Calculated properties

rhombohedral Sc2InGaS6 (R3)
functional: HSEsol
calculated minimum direct band gap: 2.457 eV

monoclinic W2Mo2Se7Te (Pm), -0.75% biaxial strain in the (100) plane
functional: HSE06@PBE
calculated minimum direct band gap: 1.613 eV

orthorhombic copper antimony disulfide (CuSbS2) (Pnma), +1% uniaxial strain along [001]
functional: RPBE
calculated minimum direct band gap: 0.945 eV
experiment: unstrained CuSbS2 (Pnma): smallest direct gap 1.6 eV (300 K, optical absorption)

TiSi3O8 (P2/m)
functional: PBEsol
calculated minimum direct band gap: 1.160 eV

rhombohedral BiIn2GaO6 (R3)
functional: PBE0
calculated minimum direct band gap: 4.242 eV

cubic SnSi3Ge4 (P-43m)
functional: GW (G₀W₀@PBE)
calculated minimum direct band gap: 0.661 eV

tetragonal Sr2PbTi3O9 (P4/mmm), +1% biaxial strain in the (001) plane, other dimensions held
functional: r2SCAN
calculated minimum direct band gap: 2.542 eV

monoclinic NaSbBr2Cl2 (Pm), +3% biaxial strain in the (100) plane, other dimensions held
functional: vdW-DF-cx
calculated minimum direct band gap: 2.080 eV

CaSnO2, sheet, +0.8% biaxial strain in its plane
functional: HSE06@PBE
calculated minimum direct band gap: 2.728 eV

monoclinic Si3Ge5 (Pm)
functional: r2SCAN
calculated minimum direct band gap: 0.636 eV

tetragonal MgCdPb2O4 (I4mm), +0.8% biaxial strain in the (001) plane
functional: optB88-vdW
calculated minimum direct band gap: 0.311 eV

monoclinic GeSi2O6 (C2), -0.8% biaxial strain in the (001) plane
functional: GLLB-SC
calculated minimum direct band gap: 8.248 eV

In5AlN6 (P3m1)
functional: r2SCAN+D3(BJ)
calculated minimum direct band gap: 0.263 eV

hexagonal MoSeTe (P63mc), +1% biaxial strain in the (0001) plane
functional: HSE06@PBE
calculated minimum direct band gap: 1.678 eV

MgLu2S4 thiospinel, started as Fd-3m
functional: PBEsol
calculated minimum direct band gap: 1.838 eV

trigonal MgZn3O4 (P3m1)
functional: PBE0@PBE
calculated minimum direct band gap: 3.558 eV
experiment: Mg0.25Zn0.75O (alloy, wurtzite, P63mc): band gap 3.8 eV (film, 300 K, optical absorption)